Compound	Symmetry	System	Method	Remark	Result	observed
ordered AlAs0.5P0.5	R3m	biaxial ε∥ = +1.5%, (11-20) plane	DFT-PBEsol	without LO-TO splitting	maximum zone-center phonon frequency (no LO-TO splitting) 427 1/cm	-
Ba2Mn2Sb2O	P63/mmc	on the lattice of Ba2Mn2Bi2O	DFT (r2SCAN)	-	maximum site-projected spin moment 3.838 μB	-
tetrataenite (FeNi)	-	under 10 GPa	DFT-PBEsol	-	average volume per atom 10 Å³ per atom	FeNi (P4/mmm) at ambient pressure: volume 11.49 Å³/atom (diffraction)
VSe2	-	2D sheet, under an in-plane biaxial strain of -1%	SevenNet-0 (machine-learned potential)	without LO-TO splitting	maximum zone-center phonon frequency (no LO-TO splitting) 276 1/cm	-
ordered Si0.5Ge2.5N4	Pm	(001)-plane biaxial strain: +1.5%, cell clamped out of plane	vdW-DF2	doubtful	orientationally averaged effective hole mass (harmonic average) 1.951 m₀	-
ReO3-type WO3	-	biaxial ε∥ = +0.5%, (001) plane	DFT-PBE	-	average volume per atom 14 Å³ per atom	unstrained WO3 (P21/c): volume 13.24 Å³/atom (diffraction)
In6GeS	P-6m2	under 1 GPa	DFT-PBE	-	dilatation ΔV/V -3.493 %	-
ordered Hg0.5Zn0.5S	P3m1	-	PET-OMat-S (machine-learned potential)	-	average volume per atom 23 Å³ per atom	-